Simulation summary

When half-Heusler LaPdBi is calculated with DFT (r2SCAN), the calculated least direct gap is 0.62 eV.
We ran r²SCAN+D4 on Na3Si17 (space group Fd-3m, no. 227) and found that its volume is 19.8 Å³/atom.
We ran DFT (r2SCAN) on La2MgTiO6 (space group P21/c) (on the r2SCAN+D4 structure) (remark: of the electrons alone, at long wavelengths) and found that its refractive index is 2.19 and its birefringence is 0.0329.
When NdFeO3 (space group Pnma, no. 62) is calculated with HSEsol (remark: 4f moments left out), the spin moment of Fe is 3.94 μB. In the lab, it shows an ordered moment of 4.57 μB (for Fe, 43 K, neutron powder diffraction).
We ran DFT (PBE) on γ′-Ni3Al (space group Pm-3m) and found that its spin moment of Ni is 0.28 μB. In the lab, it shows an ordered moment of 0.075 μB (cubic Cu3Au type (L1_2), for Ni, magnetisation).
We ran HSEsol on L12 ErPt3 and found that its volume is 16.3 Å³/atom. In the lab, it shows a volume of 16.63 Å³/atom (diffraction).
When SeO2 (space group P42/mbc) is calculated with DFT (r2SCAN), the cohesive energy is 3.44 eV per atom.
When γ-Ge3N4 (space group Fd-3m) is calculated with MS2, the volume is 9.8 Å³/atom.
We ran vdW-DF3-opt2 on chalcopyrite CuGaSe2 (space group I-42d, no. 122) and found that its longitudinal speed of sound is 4.32 km/s, its transverse speed of sound is 2.26 km/s and its Debye temperature is 266 K. Experimentally, it has a Debye temperature of 275 K (chalcopyrite).
When Cr3B4 (space group Immm) is calculated with BEEF-vdW, the lattice constant a is 2.941 Å, the lattice constant b is 2.922 Å and the lattice constant c is 13.031 Å. In experiments on it, a = 2.949, b = 2.992 Å (powder, X-ray diffraction, on the paper's own axes).
We ran G0W0 from HSE06 on Zn3P2S8 (space group P-4n2) (on the r2SCAN structure) and found that its calculated band gap is 4.38 eV. Experiment gives it a band gap of 3.12 eV (optical).
We ran AM05 on Zn2Mo3O8 (space group P63mc, no. 186) and found that its lattice constant a is 5.743 Å and its lattice constant c is 9.948 Å. As measured, it has a = 5.784, c = 9.9 Å (single crystal, single-crystal X-ray diffraction).
When Bi2ZnB2O7 (space group Pba2) is calculated with AM05, the isotropic shear modulus is 46.8 GPa, the isotropic Young's modulus is 120 GPa, the isotropic Poisson's ratio is 0.286, the elastic constant C11 is 163 GPa, the elastic constant C12 is 57.8 GPa and the elastic constant C13 is 61.4 GPa.
When CsOH (space group Cmc21, no. 36) is calculated with MS2, the formation energy is -1.30 eV/atom. Experimentally, CsOH (Cmcm) has a formation enthalpy of -416.2 kJ/mol (298.15 K).
When scheelite SrWO4 (space group I41/a) is calculated with PBE+D3 (remark: without LO-TO splitting), the highest zone-center phonon frequency is 906 cm-1. In experiments on SrWO4 (I41/a), the highest zone-centre phonon is 921 cm⁻¹ (room-temperature Raman scattering).
When CdSb (space group Pbca, no. 61) is calculated with revPBE+D3, the isotropic shear modulus is 17.8 GPa, the isotropic Young's modulus is 47.6 GPa, the isotropic Poisson's ratio is 0.338, the elastic constant C11 is 69.2 GPa, the elastic constant C12 is 38.6 GPa and the elastic constant C13 is 31.7 GPa.
We ran DFT (PBE) on delafossite CuAlO2 (space group R-3m) (remark: of the electrons alone, at long wavelengths) and found that its refractive index is 2.36 and its birefringence is 0.322.
When xenotime HoPO4 is calculated with r²SCAN+D4, the formation energy is -3.38 eV/atom. Experiment gives it a formation enthalpy of -1972 kJ/mol (powder, 298.15 K, oxide-melt solution calorimetry).
When half-Heusler TiNiSn (space group F-43m, no. 216) is calculated with r²SCAN0, the elastic constant C33 is 268 GPa, the elastic constant C44 is 80.8 GPa and the elastic constant C66 is 80.8 GPa.
When chalcopyrite AgAlS2 (space group I-42d) is calculated with revPBE, the volume is 22.3 Å³/atom. Experimentally, AgAlS2 (I-42d) has a volume of 20.80 Å³/atom (diffraction).
When YbFe2O4 (space group R-3m) is calculated with revPBE, the formation energy is -1.72 eV/atom.
When alpha-CuN3 (at the r2SCAN geometry) is calculated with r²SCAN with independent particles and G0W0's gap, at 589 nm, the birefringence is 1.25.
When Cs2SnP2Se6 (space group P21/c) is calculated with DFT-LDA, the calculated least direct gap is 1.79 eV. Experimentally, it has a band gap of 2.06 eV (monoclinic).
When Mn3Ta2O8 (space group I41/a, no. 88) (DFT+U geometry obtained with the r2SCAN functional) is calculated with r²SCAN0, the calculated band gap is 5.02 eV.